[r²SCAN] tetragonal ordered Sn₀.₅Ge₃.₅C (I-4m2), uniaxially strained by +0.75% along [100]: volume = 19.2 Å³ per atom
[r²SCAN] Sn2ZnS2Se (Cmc21): volume = 28.2 Å³ per atom
[r²SCAN] triclinic ordered Ga₀.₅Al₀.₅P₀.₂₅Sb₀.₇₅ (P1), P1 site ordering, fraction of unlike pairs = 50%: volume = 26.7 Å³ per atom
[AM05] VNi7Ge2 (I4/mmm), at 2 GPa: volume = 12.1 Å³ per atom
[GFN1-xTB (tight binding)] orthorhombic ordered W₃Se₀.₅S₁.₅ (Amm2): volume = 16.6 Å³ per atom
[PET-OMat-S (machine-learned potential)] rhombohedral NaYIn₂Br₆ (R3): volume = 36.3 Å³ per atom
[PBEsol] orthorhombic RhPd₃ (Pmmm): volume = 14.3 Å³ per atom
[HSE06] BaCa2GaO4F (I4/mcm): volume = 13.7 Å³ per atom
[PBEsol] Cu2NiMoO6 (R3): volume = 10.2 Å³ per atom
[PBEsol] Ti6NiIn (Pm-3), at 1.5 GPa: volume = 15.7 Å³ per atom
[PBEsol] rhombohedral KLa₂NbO₆ (R3): volume = 15.9 Å³ per atom
[r²SCAN] chalcopyrite CuInSe2 (I-42d): volume = 24.6 Å³ per atom [measured: volume 24.26 Å³/atom (diffraction)]